First-principles data

A silver substitutional on germanium (site 3 of 3) in triclinic CaGe2O5 (1 of 8 replaced) was studied in LDA (remark: doubtful: it includes the strain energy of another functional's geometry), where its substitution energy E_sub equals 8.03 eV.
Within MACE-MPA-0 (machine-learned potential), Pb6S2SeTe3 [Cm] is found to have a volume of 31.8 Å^3/atom.
Within HSE06, a (11-20)-oriented surface of MgPb3S2Se2 [R3m] (10.3 Å slab) is found to have a calculated band gap of 1.21 eV.
Within r²SCAN, a (010)-oriented surface of C4MoTi2W [C2/m] (6.1 Å slab) is found to have a calculated band gap of 0.00 eV.
Within PBEsol+DMFT, NbS4Ta [Pm] is found to have a largest persistent d-electron local moment in the paramagnet of 0.254 μ_B, a largest unscreened (instantaneous) d-shell local moment of 1.692 μ_B and a quasiparticle mass enhancement factor m*/mb of 1.091.
Within r²SCAN, ZrCrGe [P-62m] (remark: doubtful: it includes the strain energy of another functional's geometry) is found to have an enthalpy of formation of -0.53 eV/atom.
Within r2SCAN-L, CCr2Sc2Si2 [C2/m] is found to have a calculated band gap of 0.00 eV.
Within HSE12+SOC, a neutral In-on-Sc antisite in MgSc2InN [P4/mmm] (30-atom cell) is found to have a DOS near EF (about ±0.4 eV) of 0.112 states/eV per atom.
Within HSE06, Hf substituting for Zr in YZr2N3 [P-3m1] (1 in 8) is found to have a DOS near EF (about ±0.4 eV) of 0.238 states/eV per atom.
Within HISS, Bi4Sc5Sn [I4/m] is found to have a DOS near EF (about ±0.4 eV) of 0.215 states/eV per atom.
A (001)-oriented surface of CaGa2Ni [Cmcm] (13.8 Å slab) was studied in GGA-PBEsol, where its DOS near EF (about ±0.2 eV) equals 0.541 states/eV per atom.
Within HSE06, a (100)-oriented surface of AsFSrZn [P4/nmm] (6.1 Å slab) is found to have a mean nearest-neighbour distance of 2.425 Å, a z_max − z_min of the slab's atomic positions of 4.506 Å and a closest atom–atom distance of 2.369 Å.
Within LDA, a (11-20)-oriented surface of In2Ni6SbSn [P-6m2] (8.3 Å slab) is found to have a DOS near EF (about ±0.2 eV) of 0.674 states/eV per atom.
Within MS1, a carbon substitutional on boron (3-fold site) in B4CrFe2Mg [Pmmm] (1 of 16 replaced) is found to have a DOS near EF (about ±0.4 eV) of 0.391 states/eV per atom, a spin polarization ratio near the Fermi energy of 6.58 %, a net magnetic moment of the simulation cell (spin only) of 16.98 μ_B and a largest on-site spin moment of 1.680 μ_B.
The (11-20) surface of PdAuSnSb [P3m1] (8.4 Å film) was studied in HSE06 (remark: doubtful: it includes the strain energy of another functional's geometry), where its surface energy γ equals 0.75 J/m2.
A neutral Cd-on-Te antisite (next to 1 Cd and 3 Zn) in Cd2Zn2Se3Te [Pm] (32-atom cell, from the pure elements) was studied in r²SCAN, where its formation energy E_f equals 3.28 eV.
Within r2SCAN+rVV10, a copper substitutional on lithium (site 2 of 2) in hexagonal LiO (25% Cu-doped) is found to have a calculated largest spacing between adjacent energy levels near the Fermi level of 2.427 eV and a calculated energy gap between occupied and unoccupied states of 0.000 eV. As measured, undoped LiO (P63/mmc) has an optical gap of 3.0 eV (powder, 295 K, UV/Vis diffuse reflectance).
Within SevenNet-l3i5 (machine-learned potential), a neutral ruthenium-on-bismuth antisite in Bi2RuZr6 [P31m] (pure-element reservoirs, 27-atom supercell) is found to have a formation energy E_f of 0.68 eV.
The (100) surface of SrIr2Ge2 [I4/mmm] (6.3 Å film) was studied in r2SCAN+SOC, where its calculated band gap equals 0.00 eV.
A vanadium substitutional on zirconium in La2O6SrZr [R3] (1 of 4 replaced) was studied in MS1, where its net magnetic moment of the simulation cell (spin only) equals 0.999 μ_B and its largest on-site spin moment equals 0.953 μ_B.
Within optB88-vdW, a neutral Ta-on-W antisite in TaW2 [I4/mmm] (27-atom cell, W-rich) (remark: doubtful: it includes the strain energy of another functional's geometry) is found to have a formation energy E_f of 0.53 eV.
Within r²SCAN, a (010)-oriented surface of Al2Ru3Ti [Cmmm] (6.3 Å slab) is found to have a surface energy γ of 2.34 J/m2.
A phosphorus substitutional on carbon (next to 1 Cr and 5 Mo) in C6CrMo5 [Imm2] (1 of 12 replaced) was studied in GGA-PBEsol, where its DOS near EF (about ±0.4 eV) equals 0.269 states/eV per atom.
Within PET-OMat-S (machine-learned potential), neutral interstitial hydrogen in SbZr [Cmcm] (36-atom host supercell, Sb-rich regime) is found to have a formation energy E_f of -0.79 eV.
Within PET-OMat-S (machine-learned potential), In substituting for Tl in Na2AgTlF6 [R3] (1 in 4) is found to have a substitution energy E_sub of -2.78 eV.
Within rSCAN, Be4Ge3Li8Sn [P-43m] (remark: doubtful: it includes the strain energy of another functional's geometry) is found to have an enthalpy of formation of -0.21 eV/atom.
Within r2SCAN+SOC, LaPd9Y2 [P4/mmm] is found to have a DOS near EF (about ±0.4 eV) of 0.406 states/eV per atom.
A substitutional cadmium atom in c-Si (1 of 54 replaced) was studied in r2SCAN+rVV10 (remark: doubtful: the moment doesn't fit the electron count, so bands are partly filled on this k-mesh), where its net magnetic moment of the simulation cell (spin only) equals 0.750 μ_B and its largest on-site spin moment equals 0.053 μ_B.
A neutral sulfur-on-tin antisite in a sheet of NbS6Sn2 (pure-element reservoirs, 27-atom supercell) was studied in LDA (remark: doubtful: it includes the strain energy of another functional's geometry), where its formation energy E_f equals 2.28 eV.
Br2Cl4Tl2Zr [C2/m] was studied in r²SCAN, where its volume equals 30.4 Å^3/atom.
Within OFR2, a copper substitutional on cobalt (site 7 of 7) in Co7IrRh6 [P3m1] (4.76% Cu-doped) is found to have a DOS near EF (about ±0.4 eV) of 1.191 states/eV per atom, a spin polarization ratio near the Fermi energy of -10.38 %, a net magnetic moment of the simulation cell (spin only) of 41.24 μ_B and a largest on-site spin moment of 1.875 μ_B.
Within GGA-PBEsol, Sn substituting for Si in ZnIn6SiN8 [P-42m] (1 in 4) is found to have a substitution energy E_sub of 2.77 eV.